Calculated properties

Crystal; Space group; System; experiment; Theory; Result
orthorhombic LiMgN; -; neutral antisite lithium on the magnesium sublattice (LiMg), supercell of 24 atoms; undoped LiMgN (alloy, Fm-3m): band gap 3.3 eV; r2SCAN; "calculated widest DOS gap near the Fermi level EF 2.914 eV; calculated energy separation between the highest filled and lowest empty states 0.000 eV"
tetragonal BiOCl; P4/nmm; sheet, 2 layers; -; PBE+D4; valence band maximum below the vacuum level 7.45 eV
Zr2CS MAX phase; P63/mmc; Cl substituting for C, 1 in 8; -; r2SCAN; "lattice parameter a 3.469 Å; cell length c 12.21 Å; average bond length at the dopant site (6 nearest neighbors) 2.567 Å; volume change per atom 2.529 %"
Al6C3SeS2; -; (10-10) thin film, ~10 Å thick ({11-20} of the parent hexagonal lattice), outermost Al replaced by Sc; -; PBE; valence band maximum below the vacuum level 3.35 eV
LiAg7; No. 225; magnesium on the silver site (MgAg) (next to 12 Ag), 1 of 28 replaced; -; LDA; DOS near EF (about ±0.4 eV) 0.287 states/eV per atom
Cs4F2ICl; No. 83; -; -; PBE+D4; calculated energy band gap 3.30 eV
ordered Sn0.5Ge1.5SiN4; No. 6; vanadium on the germanium site (site 1 of 3), 1 of 6 replaced; -; PBE; "lattice parameter a 8.089 Å; b lattice parameter 3.115 Å; cell length c 8.192 Å; average bond length at the dopant site (4 nearest neighbors) 1.874 Å; volume change per atom 0.742 %"
WPI; P63mc; sheet, 3 layers; -; r²SCAN+rVV10; DOS near EF (about ±0.2 eV) 0.378 states/eV per atom